Task: estimate the MACE-MPA-0 (machine-learned potential) result for HfGeO4 (Cmmm).
Answer: atomic volume 11.2 A^3/atom
In the lab, HfGeO4 (I41/a) shows a volume of 10.34 Å³/atom (diffraction).

Task: estimate the DFT-PBE result for AlIn3As4 (aluminum indium arsenide) (P-43m).
Answer: modulus of rigidity (Hill average) 23.67 GPa, polycrystalline Young's modulus (Hill) 60.53 GPa, InAs–AlAs mixing energy (F-43m endmembers as reference) 11.76 meV atom⁻¹ and νH 0.279

Q: What does PET-OMat-S (machine-learned potential) give for WSnO4 (tungsten tin oxide) (Cmmm) (remark: doubtful: it relaxed to a cell whose proportions differ from the given one's by over 8%)?
A: The atomic volume is 12.5 A^3/atom.
Measurements on WSnO4 (Pnna) find a volume of 13.65 Å³/atom (diffraction).

Task: estimate the DFT-PBEsol result for Y substituting for Zr in HfZrO4 (Pmmn) (1 in 8).
Answer: substitution energy 2.39 eV

Task: estimate the HSE06@PBE result for the (11-20) surface of MgZnSSe (P3m1) (16.1 Å film).
Answer: E_vac − E_CBM 3.53 eV

Task: estimate the DFT (LDA) result for the (010) surface of TaFeP (tantalum iron phosphide) (Pnma) (5.3-Å-thick slab) (remark: doubtful).
Answer: ⟨dNN⟩ 2.288 Å, geometric slab thickness excluding atomic radii 3.768 Å and shortest nearest-neighbor distance 2.099 Å

Q: What does DFT-PBEsol give for the (11-20) surface of MgBC (P-6m2) (10.0-Å-thick slab)?
A: The DOS near EF (about ±0.2 eV) is 0.200 states/eV per atom.

Q: What does DFT-PBEsol give for the (100) surface of SiO2 (Pna2_1) (10.2-Å-thick slab)?
A: The calculated band gap Eg is 2.29 eV.
In experiments on bulk SiO2 (phase not stated), the band gap is 8.95 eV.

Task: estimate the PET-OMAD-S (machine-learned potential) result for Mg substituting for Li in LiHg3 (P63/mmc) (under +1.2% of biaxial strain in the (0001) plane, 1 in 6).
Answer: substitution energy 0.39 eV

Q: What does DFT-PBEsol give for the (110) surface of Cu-Ga-Al compound CuGaAl (F-43m) (12.2-Å-thick slab)?
A: The surface energy σ is 1.26 J m-2.

Task: estimate the PET-OMat-S+D3(BJ) (machine-learned potential) result for a sheet of W2S3Se (Cm) (1 layer).
Answer: formation enthalpy -0.75 eV atom⁻¹

Q: What does DFT-r2SCAN give for a neutral tellurium antisite on the sulfur site (TeS) in Cd3SSeTe (P3m1) (simulation box of 24 atoms)?
A: The calculated widest DOS gap near the Fermi level EF is 0.554 eV and the calculated HOMO-LUMO gap is 0.554 eV.

Q: What does DFT-PBE give for a slab cut parallel to the (10-10) plane of Ni (~9 Å thick, outermost Ni replaced by Pt)?
A: The work function Φ is 5.46 eV.

Task: estimate the DFT-r2SCAN result for a selenium substitutional on nitrogen (SeN) (next to 6 Sc) in YSc2N3 (yttrium scandium nitride) (P4/mmm) (8.33% Se substitution).
Answer: lattice parameter a 3.371 Å, cell length c 14.08 Å, doped-site bond distance d_avg, averaged over the 6 nearest neighbours 2.434 Å and volumetric strain based on volume per atom 5.523 %

Q: What does DFT-PBEsol give for a lead substitutional on aluminum (PbAl) in Ga3AlO6 (gallium aluminum oxide) (R3) (1 of 4 replaced) (remark: doubtful)?
A: The net magnetic moment of the simulation cell (spin only) is 0.926 Bohr magnetons.

Task: estimate the HSE06@PBE result for a neutral arsenic antisite on the phosphorus site (AsP) (next to 3 Al and 1 Ga) in Al3GaP2As2 (Pm) (simulation box of 32 atoms).
Answer: calculated widest DOS gap near the Fermi level EF 2.080 eV and calculated HOMO-LUMO gap 2.080 eV